- NiCuAl$_{2}$ (P4/mmm, tetragonal): MACE-MPA-0 (machine-learned potential) volume 12.5 Å³ per atom
- InSe (Pnnm), (001) surface, 10.3 Å film: HSE06@PBE electron affinity 4.66 eV [measured: InSe (layered, R3m): electron affinity 4.45 eV (few layers)]
- HfZr3 (P-6m2), neutral Zr vacancy (next to 12 Zr), 36-atom cell: DFT (PBEsol) average displacement of first-nearest-neighbor atoms away from the defect site -0.020 Å, greatest distance moved by any host atom 0.037 Å
- SnGeSb$_{4}$Se$_{8}$, sheet: PET-OMAD-S (machine-learned potential) E$_{form}$ -0.26 eV per atom